DFT results

r2SCAN run on CsMn2Sb2 (space group P-3m1) finished: bulk modulus B0 = 28 GPa
PBE run on Ti2TaB6 (space group P6/mmm) finished: bulk modulus B0 = 269 GPa
r2SCAN run on BeIr5TaP (space group P4/mmm, tetragonal) finished: bulk modulus B0 = 325 GPa
r2SCAN run on Ir2GdB2 (space group Fddd, orthorhombic) finished: bulk modulus B0 = 208 GPa
r2SCAN run on YKCs2F6 (space group Fm-3m, cubic) finished: bulk modulus B0 = 34 GPa
r2SCAN run on CoFeTiGe (space group P4/nmm, tetragonal), no spin finished: bulk modulus B0 = 225 GPa
r2SCAN+rVV10 run on Sc2RbO3F (space group P21/m, monoclinic) finished: bulk modulus B0 = 68 GPa
r2SCAN run on ScBC (space group Cmcm, orthorhombic) finished: bulk modulus B0 = 155 GPa
r2SCAN+rVV10 run on AuPtLa (space group C2/m, monoclinic) finished: bulk modulus B0 = 109 GPa
r2SCAN run on UO3 (space group C2221, orthorhombic), no spin finished: bulk modulus B0 = 54 GPa
r2SCAN run on Al2MgO4 (space group P2/c, monoclinic) finished: bulk modulus B0 = 161 GPa [measured: Al2MgO4 (cubic spinel, Fd-3m): bulk modulus 194 GPa (single crystal, high-pressure single-crystal XRD)]
r2SCAN+rVV10 run on HfAgRbTe3 (space group P21/m, monoclinic) finished: bulk modulus B0 = 28 GPa
r2SCAN+rVV10 run on Ga2BaAs2O7 (space group R32, rhombohedral) finished: bulk modulus B0 = 67 GPa
PBE run on In2Pd3RhSm2 (space group Pn-3m, cubic) finished: bulk modulus B0 = 102 GPa
PBE run on Mg3Tb3La2 (space group Pn-3m, cubic) finished: bulk modulus B0 = 37 GPa
r2SCAN+rVV10 run on RbLiSb2O6 (space group P-1) finished: bulk modulus B0 = 83 GPa